According to r2SCAN, HgAuSCl (P21/m) has a volume of 27 Å³/atom.

Measurements on MnF2 (P42/mnm) find a volume of 13.10 Å³/atom (diffraction). At the PBE level, fluorite-type MnF₂ shows a volume of 12 Å³/atom.

According to PBE, Mg₄CeN₄ (I4/m) has a volume of 13 Å³/atom.

According to r2SCAN, OsMn₂CaO₆ (P1) has a volume of 12 Å³/atom.

Measurements on ZnS (P63mc) find a volume of 19.81 Å³/atom (diffraction). At the PBE level, hexagonal ZnS shows a volume of 20 Å³/atom.

According to r2SCAN+U, MnFeF5 (C2) has a volume of 13 Å³/atom.

At the PBE level, BaCrCl4 (I41/a) shows a volume of 30 Å³/atom.

At the r2SCAN level, Cd₄IrCa₅ (P1̄) shows a volume of 28 Å³/atom.

In experiments on NiNaO2 (C2/m), the volume is 9.98 Å³/atom (diffraction). According to r2SCAN+U, NiNaO₂ (C2/c) has a volume of 10 Å³/atom.

In experiments on PbAuGd (F-43m), the volume is 25.91 Å³/atom (diffraction). According to r2SCAN, half-Heusler PbAuGd has a volume of 27 Å³/atom.

At the r2SCAN level, Na4Mn4P3N (C2/m) shows a volume of 18 Å³/atom.

At the HSE06 level, NbAuBa₂O₆ (I4/m) shows a volume of 15 Å³/atom.